Calculated properties

Task: estimate the r2SCAN result for ScInAl2N4 (C2/m).
Answer: cell volume per atom 10 Å³/atom

Q: What does r2SCAN give for HfSnGe₂O₇ (C2, No. 5)?
A: The cell volume per atom is 14 Å³/atom.

Task: estimate the PBEsol result for PtTe2 (P-3m1) (+1% uniaxial strain along [11-20]).
Answer: cell volume per atom 24 Å³/atom
In experiments on unstrained PtTe2 (P-3m1), the volume is 24.43 Å³/atom (diffraction).

Task: estimate the PBEsol result for Al₃Rh₂Ir (Cmmm, No. 65).
Answer: cell volume per atom 13 Å³/atom

Q: What does r²SCAN+SOC give for AlMgBa (I4/mmm, No. 139) (-2% [110] uniaxial strain)?
A: The cell volume per atom is 32 Å³/atom.

Task: estimate the PET-OMAD-S (machine-learned potential) result for Te (P3₁21, No. 152) (at 2 GPa) (remark: doubtful: it relaxed to a cell whose proportions differ from the given one's by over 8%).
Answer: cell volume per atom 30 Å³/atom
As measured, Te (P3121) at ambient pressure has a volume of 33.94 Å³/atom (diffraction).

Task: estimate the r2SCAN result for TiGeO₄ (I4̄m2, No. 119) ((1,1) superlattice).
Answer: cell volume per atom 11 Å³/atom

Task: estimate the r2SCAN result for InNaO₂ (I4̄2d, No. 122).
Answer: cell volume per atom 15 Å³/atom

Q: What does optB88-vdW give for PtGeS2Se (C2/m)?
A: The cell volume per atom is 23 Å³/atom.

Q: What does r2SCAN give for Ca3PtO4 (I4/mmm)?
A: The cell volume per atom is 14 Å³/atom.

Task: estimate the r2SCAN result for CdZnMg₂O₄ (I4̄, No. 82).
Answer: cell volume per atom 13 Å³/atom

Task: estimate the PET-OMAD-S (machine-learned potential) result for Zn₃La₃Si₂Ge (R32, No. 155).
Answer: cell volume per atom 22 Å³/atom